formula	space group	system	theory	remark	result	expt.
V3Cr5	P4/mmm	-	DFT-r2SCAN	without LO-TO splitting	highest Γ-point phonon frequency 356 cm^-1	-
InAl3P2Sb2	Cm	-	r2SCAN+SOC	doubtful: it includes the strain energy of another functional's geometry	ΔH$_{f}$ -0.41 eV atom⁻¹	-
ZnRh$_{2}$Ta	P4/mmm	-	HISS	-	V/N 14.6 Å³ per atom	-
cubic titanium disulfide	-	-	DFT-PBEsol	-	V/N 18.5 Å³ per atom	TiS2 (C2/m): volume = 39.12 Å³/atom (diffraction)
WTiNaKN$_{4}$	I-4	-	r2SCAN-L	-	CBM effective mass 1.18 m_e	-
BiCoTe	Pmn2$_{1}$	-	DFT (LDA)	-	average DOS within approximately ±0.2 eV of the Fermi level 0.451 states/eV per atom	-
InAu$_{2}$	Fd-3m	-	DFT (LDA)	-	average DOS within approximately ±0.2 eV of the Fermi level 0.427 states/eV per atom	-
YLuZnIn	I-4m2	-	DFT (LDA)	-	average DOS within approximately ±0.4 eV of the Fermi level 0.667 states/eV per atom	-
Sr2Ag6AlGa3	P-6m2	-	vdW-DF3-opt1	-	V/N 20.4 Å³ per atom	-
ZnTl$_{2}$F$_{4}$	I4/mmm	-	LAK	doubtful: it includes the strain energy of another functional's geometry	ΔH$_{f}$ -2.42 eV atom⁻¹	-
Sn$_{2}$ZrHf$_{3}$	P-4m2	(001) biaxial strain, ε = -0.5%	DFT-r2SCAN	-	lowest Γ-point phonon frequency excluding acoustic modes (imaginary reported as negative) 62.33 cm^-1	-
ZrAgSe$_{2}$	P-3m1	-	r2SCAN+D3(BJ)	-	V/N 21.2 Å³ per atom	-